First-principles data

With LDA, we obtain for Sc2CS [R3m] (on the lattice of Ga2CS) (remark: doubtful) a computed smallest direct gap of 0.467 eV. Calculations on orthorhombic HfGeTe4 [Cmc21, orthorhombic] with rev-vdW-DF2 yield a computed smallest direct gap of 0.258 eV. Calculations on hexagonal AlBNAs [P-6m2, hexagonal] (under biaxial strain of +1% in the (0001) plane, other dimensions fixed) with HSE06@PBE yield a computed smallest direct gap of 1.347 eV. With GGA-PBE, we obtain for tetragonal LaNaOS [P4/nmm, tetragonal] a computed smallest direct gap of 3.027 eV. Calculations on trigonal Mo2S3Te [P3m1, trigonal] with GW (G0W0 from PBE) yield a computed smallest direct gap of 1.244 eV. Calculations on double perovskite caesium silver antimony chloride (under uniaxial strain of -3% in the [001] direction) with PBE+D3 yield a computed smallest direct gap of 2.373 eV. With HSE06@PBE, we obtain for trigonal CaMg2Sb2 [P-3m1, trigonal] (under uniaxial strain of +0.5% in the [11-20] direction) a computed smallest direct gap of 1.941 eV. Calculations on Zn4S3Se [P3m1] with AM05 yield a computed smallest direct gap of 1.747 eV. Calculations on trigonal In3GaAl2N6 [P3m1, trigonal] (under uniaxial strain of -1% in the [0001] direction) with GGA-PBEsol yield a computed smallest direct gap of 0.293 eV. Calculations on orthorhombic perovskite strontium zirconium oxide [Pnma, orthorhombic] (under uniaxial strain of +0.75% in the [010] direction) with HSEsol yield a computed smallest direct gap of 5.336 eV. With GGA-PBE, we obtain for an isolated sheet of BiSbSe3 (isotropic in-plane strain of +3%) a computed smallest direct gap of 0.698 eV. Calculations on monoclinic AlInGa4N6 [Cm, monoclinic] (sheared by +2.25% between the [100] and [010] axes) with HSE06@PBE yield a computed smallest direct gap of 2.624 eV. With HSE06@PBE, we obtain for cubic CaFCl [F-43m, cubic] a computed smallest direct gap of 8.447 eV. Calculations on monoclinic K3TaNb2O9 [Cm, monoclinic] (under biaxial strain of +2% in the (001) plane) with GGA-PBEsol yield a computed smallest direct gap of 2.513 eV. With HSE, we obtain for cubic BaTiO3 [Pm-3m] a computed smallest direct gap of 3.229 eV. As measured, it has a band gap of 3.41 eV (thermal gap from high-temperature equilibrium conductivity (above 600 C), conductivity minimum vs PO2). With B3LYP, we obtain for orthorhombic AuScF4 [Cmmm, orthorhombic] a computed smallest direct gap of 3.038 eV. With GGA-PBE, we obtain for CsCl-type thallous iodide [Pm-3m, cubic] a computed smallest direct gap of 2.050 eV. Measurements on TlI (Cmcm) find a band gap of 2.79 eV. Calculations on monoclinic GaAl2N3 [Cm, monoclinic] (ordered Cm structure with 50% unlike-atom pairs) with HSE03 yield a computed smallest direct gap of 4.278 eV. Measurements on GaAl2N3 (alloy, P63mc) find a band gap of 4.87 eV (film, optical transmittance and reflectance). Calculations on LiTaO3 [P4/mbm] with GGA-PBE yield a computed smallest direct gap of 2.735 eV. Experiment gives LiTaO3 (R3c) a smallest direct gap of 4.9 eV (298 K). With HSE06@PBE, we obtain for monoclinic WMoO6 [P21, monoclinic] a computed smallest direct gap of 3.034 eV. With PBE0@PBE, we obtain for an isolated sheet of Sn3PbS2Se2 (isotropic in-plane strain of +1.5%) a computed smallest direct gap of 2.404 eV. With GW (G0W0 from PBE), we obtain for zinc-blende indium(III) phosphide (under biaxial strain of +1% in the (001) plane, other dimensions fixed) a computed smallest direct gap of 0.870 eV. Measurements on unstrained InP (zincblende, F-43m) find a band gap of 1.34 eV (300 K, direct). With PBE0@PBE, we obtain for cubic Ga3AlN4 [P-43m, cubic] a computed smallest direct gap of 4.309 eV. In the lab, Ga3AlN4 (alloy, P63mc) shows a band gap of 3.95 eV (film, 106 nm, 300 K, spectroscopic ellipsometry). With PBE0, we obtain for Ga3ScO6 [R3] a computed smallest direct gap of 5.591 eV. With GGA-PBE, we obtain for SnSi4C5 [P3m1] a computed smallest direct gap of 2.438 eV. With LDA, we obtain for paraelectric antimony sulfide iodide a computed smallest direct gap of 1.577 eV. Measurements on it find a smallest direct gap of 1.88 eV (paraelectric, along c, 298 K, E parallel to c, absorption edge). Calculations on rhombohedral InGaAl2O6 [R3, rhombohedral] (under biaxial strain of +2.4% in the (0001) plane, other dimensions fixed) with PBE0@PBE yield a computed smallest direct gap of 4.927 eV. With PBE+D3(BJ), we obtain for 1T-HfSe2 [P-3m1] (+0.5% biaxial strain in the (0001) plane) a computed smallest direct gap of 1.327 eV. In experiments on unstrained HfSe2 (1T, P-3m1), the smallest direct gap is 2.02 eV (reflectivity). With GGA-PBE, we obtain for In2GaN3 [Cmc21] (on the lattice of In2AlN3) a computed smallest direct gap of 0.506 eV. With PBE0@PBE, we obtain for tetragonal NaBiHf2O6 [P4/mmm, tetragonal] (under 10 GPa pressure) a computed smallest direct gap of 4.950 eV. With HSE06@PBE, we obtain for wurtzite aluminium arsenide [P63mc, hexagonal] a computed smallest direct gap of 2.387 eV. Experiment gives AlAs (zincblende, F-43m) a smallest direct gap of 3.14 eV (300 K, transmission). With r2SCAN+rVV10, we obtain for In2SeS [R3m] a computed smallest direct gap of 0.883 eV.